Simulation summary

AlAu₂MgZn in P3m1 was studied in DFT-PBEsol, where its formation energy from the elements equals -0.41 eV per atom.
Within HSE06+D3(BJ), 3R-MoSSe in R3m (P = 2 GPa) is found to have a calculated energy band gap of 1.00 eV. In the lab, MoSSe (P3m1) shows a band gap of 1.96 eV (film, 1 layer, 13 K, scanning tunnelling spectroscopy).
Within DFT-HSE06, Ag₂Cl₆InNa in R3 is found to have a calculated minimum direct band gap of 3.409 eV.
CePdP in P63/mmc was studied in PBEsol+SOC, where its calculated energy band gap equals 0.00 eV.
Within DFT (LDA), MgS₄W in C2/c (remark: doubtful: it includes the strain energy of another functional's geometry) is found to have a formation energy from the elements of -0.76 eV per atom.
Al4Se5S in P1 was studied in r²SCAN+rVV10, where its formation energy from the elements equals -1.04 eV per atom.
3R-NbS₂ (under biaxial strain of -1% in the (0001) plane) was studied in rVV10, where its frequency of the lowest Γ-point optical mode (negative values denote imaginary frequencies) equals 207.1 1/cm.
Ag₅Li in Pmmm was studied in GAM (remark: doubtful: it relaxed to a cell whose proportions differ from the given one's by over 8%), where its formation energy from the elements equals -0.01 eV per atom.
Within DFT-HSE06, pyrochlore Lu₂O₇V₂ in Fd-3m (-2.4% [110] uniaxial strain) is found to have a cell volume per atom of 10.9 Å³/atom.
Within DFT-HSE06, As₃Cd₃Ga₃S₂Se in Cm is found to have an average electron effective mass of 0.07 m₀.
Within DFT-PBEsol, MgZn4SSe4 in R3m is found to have a single-crystal elastic constant C13 of 38.47 GPa, a single-crystal elastic constant C33 of 114.7 GPa, a single-crystal elastic constant C44 of 19.82 GPa, a VRH Poisson's ratio of 0.324, a longitudinal sound velocity vl (polycrystalline) of 4.521 km/s and a transverse wave speed cT in a polycrystalline solid of 2.307 km/s.
Within evGW0@r²SCAN, Al₂NP in Pmn2₁ (under biaxial strain of -1.5% in the (001) plane) is found to have a calculated energy band gap of 1.50 eV.